DFT results

[MACE-MPA-0 (machine-learned potential)] Os1 V5 (Cmmm, orthorhombic): V/N = 14 A^3/atom
[MACE-MPA-0 (machine-learned potential)] CaCd4Zn2 (I4/mmm): V/N = 22 A^3/atom
[HSE06 hybrid DFT] VRh3Ga2 (P4/mmm): V/N = 13 A^3/atom
[HSE06 hybrid DFT] C1 S1 Sc2 (P6₃/mmc, hexagonal): V/N = 15 A^3/atom
[DFT-LDA] Al3 Pt1 Rh1 Ru1 (P4mm, tetragonal): V/N = 13 A^3/atom
[r2SCAN meta-GGA] Ba2 Cu3 Se5 (Cmmm, orthorhombic): V/N = 27 A^3/atom
[DFT (PBEsol)] tetragonal SnTiO₃: V/N = 13 A^3/atom
[PET-MAD-S 1.6 (machine-learned potential)] I4 Li1 Na2 Tl1 (Cmmm, orthorhombic), +0.5% biaxial strain in the (010) plane: V/N = 34 A^3/atom
[TM] RbK2NaCl4 (P2/m): V/N = 29 A^3/atom
[DFT (PBEsol)] yttrium oxide fluoride (P4/nmm, tetragonal): V/N = 11 A^3/atom; vs lab value: YOF (R-3m): volume = 13.10 Å³/atom (diffraction)
[r2SCAN meta-GGA] Cs1 Ga1 S2 (R3̄m, rhombohedral): V/N = 24 A^3/atom; vs lab value: Cs1 Ga1 S2 (C2/c): volume = 30.83 Å³/atom (diffraction)
[rigid-ion Morse (force field)] O8 Si3 Sn1 (Pmmm, orthorhombic): V/N = 9 A^3/atom